First-principles data

We ran HSE06+D3 on Ge(CH5PO3N2)3(HPO3)(NH2)2 in P1 and found that its volume is 9.7 Å³/atom.
When LaMg6Ge2 in P4/mmm is calculated with DFT (r2SCAN), the volume is 22.4 Å³/atom.
We ran DFT (r2SCAN) on CuHg2AlS4 in I-4 and found that its volume is 21.8 Å³/atom.
We ran DFT (r2SCAN) on AgO6SbTe in P-31c and found that its volume is 13.8 Å³/atom.
We ran DFT (LDA) on L21 AlPd2Sc and found that its volume is 15.2 Å³/atom.
When NiPd3S4 in P4_2/m is calculated with DFT (r2SCAN), the volume is 16.7 Å³/atom.
We ran DFT (r2SCAN) on CaCd7O8 in P-6m2 and found that its volume is 15.4 Å³/atom.
When In16O48PrSc15 in R3 is calculated with r2SCANh, the volume is 12.2 Å³/atom.
We ran r2SCAN+rVV10 on CuRb3Se2 in R-3c and found that its volume is 37.2 Å³/atom.
When MgTi3O in Cmcm is calculated with DFT (r2SCAN), the volume is 14.8 Å³/atom.
We ran DFT (r2SCAN) on Ni2Ta3 in I4/mmm and found that its volume is 15.1 Å³/atom.
We ran r2SCAN+U on Ba7IrO36Ti20 in P1 and found that its volume is 12.5 Å³/atom.
We ran DFT (r2SCAN) on Al7Sr8 in P2_13 and found that its volume is 34.6 Å³/atom.
We ran r2SCAN+U on CaFeLaO6W in P2_1 and found that its volume is 12.5 Å³/atom.
When alpha-quartz silicon(IV) oxide in P3_121 is calculated with DFT (r2SCAN), the volume is 12.6 Å³/atom. Measurements on it find a volume of 12.62 Å³/atom (diffraction).
We ran DFT (r2SCAN) on Ag6Li3Mg in P4mm and found that its volume is 16.4 Å³/atom.